Computed values

Sc4CoAl3 (space group P4/mmm) by r²SCAN -> absorption cross section per unit volume of a small sphere in water from 400 to 700 nm 13 μm²/μm³, absorption cross section per unit volume of a small sphere in water from 700 to 1350 nm 4.0 μm²/μm³
Mn3RhPt4 (space group Cmmm) by r²SCAN -> Rh atomic magnetic moment μ(Rh) 0.41 μ_B
Cs2K3NaCl6 (space group C2/m) by r2SCAN+rVV10 -> formation energy from the elements -2.2 eV atom⁻¹
EuY2Se4 (space group Pnma) by r2SCAN+rVV10 -> modulus of rigidity 29.0 GPa, E 73.9 GPa, Poisson coefficient 0.28, density 5.68 g/cm^3, bulk modulus (K) 53.7 GPa, universal anisotropy index A^U 0.32
La2ZnSi3 (space group Fmmm) by r²SCAN -> elastic constant C44 71.1 GPa, elastic constant C55 69.8 GPa, elastic constant C66 70.4 GPa
Tl5Rh2Cl12 (space group C2/m) by r2SCAN+rVV10 -> volume 25 Å^3/atom
SrCd2 (space group Imma) by r²SCAN -> maximum ρλ over the transport axes 22.1 ×10⁻¹⁶ Ω m²
Y2Ni2Rh5Zn (space group P4/mbm) by r²SCAN -> absorption cross section per unit volume of a small sphere in water from 400 to 700 nm 17 μm²/μm³, absorption cross section per unit volume of a small sphere in water from 700 to 1350 nm 3.4 μm²/μm³
AmVSiO5 (space group P-1) by HSE -> maximum absolute site-projected moment within Am spheres 5.36 μ_B, maximum absolute site-projected moment within V spheres 1.47 μ_B
SbO(AsO4) (space group P2_12_12_1) by HSE -> calculated energy gap 4.0 eV
C18H11N3O2 (space group P1) by HSE -> calculated energy gap 1.9 eV
NaYbSe2 (space group R-3m) by r²SCAN -> calculated energy gap 0.0 eV; vs measured: optical gap = 1.9 eV (roughly, at an unstated temperature, by optical absorption)